MgH$_{4}$ZnO$_{4}$ [P2/m], ultrathin sheet, layer count 2 / DFT (LDA) / theoretical band gap 3.0 eV
magnesium metagermanate ilmenite(10$\bar{1}$1) surface, 8.2 Å thick / PBE0@PBE / theoretical band gap 4.8 eV; vs experiment: bulk MgGeO3 (Pbca): optical gap 5.68 eV (polycrystal, 295 K, diffuse reflectance)
thallium bismuth ditelluride(11$\bar{2}$0) surface [R$\bar{3}$m], 9.0 Å thick / DFT-PBE / theoretical band gap 0.6 eV
SnGeS2 [Cm] / vdW-DF2 / theoretical band gap 0.4 eV
Ag$_{2}$CoSn [P4/nmm] / optB88-vdW / theoretical band gap 0.0 eV
MgAg$_{2}$(001) surface [Immm], 17.7 Å thick / DFT (r2SCAN) / theoretical band gap 0.0 eV
V$_{3}$Si$_{4}$As$_{2}$(001) surface [C222], 6.4 Å thick / DFT (LDA) / theoretical band gap 0.0 eV
Mo2S3Se [Pm] / DFT (LDA) / theoretical band gap 0.8 eV; vs experiment: Mo2S3Se (alloy, P63/mmc): optical gap 1.79 eV (1 layer, photoluminescence)
cubic diamond (carbon), (110) facet, film thickness: 10.1 Å, termination: H / HSE06@PBE / theoretical band gap 2.8 eV; vs experiment: bulk C (diamond, Fd-3m): band gap 5.5 eV (298 K)
aluminum oxide chloride [Pmmn], ultrathin sheet, 1 layer thick / HSE06@PBE / theoretical band gap 7.5 eV
K$_{3}$GaP$_{2}$(110) surface [C2/c], 21.8 Å thick / HSE06@PBE / theoretical band gap 1.8 eV
Ge$_{2}$SiN$_{4}$(010) surface [P2$_{1}$/m], 6.1 Å thick / HSE06@PBE / theoretical band gap 2.5 eV
GaAl$_{2}$As$_{3}$ [Imm2] / GW (G0W0 from PBEsol) / theoretical band gap 2.0 eV
HfZr$_{2}$O$_{6}$ [C2] / HSE06@PBE / theoretical band gap 6.1 eV
ScAlN$_{2}$ [P3m1] / hybrid DFT (HSE06) / theoretical band gap 4.5 eV
Ag3As [P63/mmc], (0001) surface, 4.8 Å film / DFT-PBE / theoretical band gap 0.0 eV
SrZnO2 [Pnma], (001) surface, 16.9 Å film / HSE06@PBE / theoretical band gap 3.7 eV; vs experiment: SrZnO2 (Pnma): band gap 3.95 eV (nanostructure, optical absorption edge)
β-Si3N4 [P63/m], (0001) surface, 4.4 Å film / revPBE+D3 / theoretical band gap 1.1 eV; vs experiment: bulk Si3N4 (amorphous): band gap 5.0 eV (approximate value)
In$_{2}$SeS [R3m], ultrathin sheet, layer count 4 / PBE0@PBE / theoretical band gap 1.9 eV
layered LiCoO2 [R-3m], (11-20) surface, 8.5 Å film / DFT (r2SCAN) / theoretical band gap 0.3 eV
SnSiC2 [P-4m2] / HSE06@PBE / theoretical band gap 1.9 eV
titanium monoaluminide(100) surface [P4/nmm], 9.8 Å thick / r2SCAN+rVV10 / theoretical band gap 0.0 eV; vs experiment: bulk TiAl (phase not stated): band gap 0 eV (metallic, no gap)
cubic aluminium nitride [F$\bar{4}$3m] / DFT-PBEsol / theoretical band gap 3.2 eV; vs experiment: band gap 5.34 eV (zincblende)
Mg3HgZn4S8 [R3m] / optB88-vdW / theoretical band gap 1.7 eV
Cs2Ge2I3Br3 [Cm] / revTPSS / theoretical band gap 0.3 eV
Sn$_{2}$SSe$_{3}$ [Pc], ultrathin sheet, 1 layer thick / HSE06@PBE / theoretical band gap 1.6 eV
Si$_{2}$GeO$_{6}$ [C222] / HSE06@PBE / theoretical band gap 6.4 eV
lead zirconium oxide [P4mm] / SCAN / theoretical band gap 2.5 eV
WMoS$_{2}$Se$_{2}$ [Pm] / PBE0 / theoretical band gap 2.2 eV; vs experiment: WMoS2Se2 (alloy, P63/mmc): optical gap 1.74 eV (nanostructure, UV-Vis absorbance)
Al2SeS [R3m], sheet, 1 layer / HSE03 / theoretical band gap 2.7 eV
wurtzite MgSe [P63mc], (11-20) surface, 6.3 Å film / HSE06@PBE / theoretical band gap 3.7 eV; vs experiment: bulk MgSe (zincblende, F-43m): band gap 4.0 eV
WCoMo$_{2}$ [C2/m] / DFT-PBE / theoretical band gap 0.0 eV